ordered YTa0.5Nb0.5O4 (space group P-1, no. 2) was studied in PBEsol, where its V/N equals 13.0 Å³ per atom.

Within PBEsol, Cu3Sn (space group P63/mmc, no. 194) is found to have a V/N of 13.8 Å³ per atom. In the lab, Cu3Sn (Cmcm) shows a volume of 14.27 Å³/atom (293 K, diffraction).

Within rigid-ion Morse (force field), LiNbO3-type magnesium metasilicate is found to have a V/N of 8.9 Å³ per atom. Experimentally, MgSiO3 (Pbca) has a volume of 10.42 Å³/atom (diffraction).

Within MACE-MPA-0+D3(BJ) (machine-learned potential), ordered In0.5Ga1.5O3 (space group R3, no. 146) is found to have a V/N of 10.5 Å³ per atom.

ordered In0.6Ga0.4P (space group I-4m2, no. 119) was studied in GFN1-xTB (tight binding), where its V/N equals 24.5 Å³ per atom.

InKS2 (space group I-42d, no. 122) was studied in PBEsol, where its V/N equals 28.1 Å³ per atom. In the lab, InKS2 (C2/c) shows a volume of 27.91 Å³/atom (diffraction).

Within r²SCAN, ordered Ta0.75Nb0.25C (space group C2/m, no. 12) is found to have a V/N of 11.2 Å³ per atom.

Within PBE, CoCu (space group P4/mmm, no. 123) is found to have a V/N of 11.5 Å³ per atom.

O4SnV (space group I41md, no. 109) was studied in CHGNet 0.3.0 (machine-learned potential), where its V/N equals 11.5 Å³ per atom.

Within PBEsol, nickel monosilicide (NiSi) (space group Pmmn, no. 59) is found to have a V/N of 11.3 Å³ per atom. Experiment gives NiSi (Pnma) a volume of 12.15 Å³/atom (diffraction).

Within LDA, ordered Cs0.5K0.5GeI3 (space group R3m, no. 160) is found to have a V/N of 39.5 Å³ per atom.

thorite (thorium silicate) was studied in PBEsol, where its V/N equals 13.3 Å³ per atom. In experiments on it, the volume is 13.43 Å³/atom (diffraction).

ordered AlAs0.5P0.5 (space group Pmc21, no. 26) was studied in SevenNet-l3i5 (machine-learned potential), where its V/N equals 22.0 Å³ per atom.

In2SbCl (space group P-6m2) was studied in rev-vdW-DF2, where its V/N equals 39.1 Å³ per atom.

Within r²SCAN, AlGaO3 (space group R32, no. 155) is found to have a V/N of 9.1 Å³ per atom.

K2NaCoF6 (space group F-43m) was studied in PBEsol, where its V/N equals 16.3 Å³ per atom.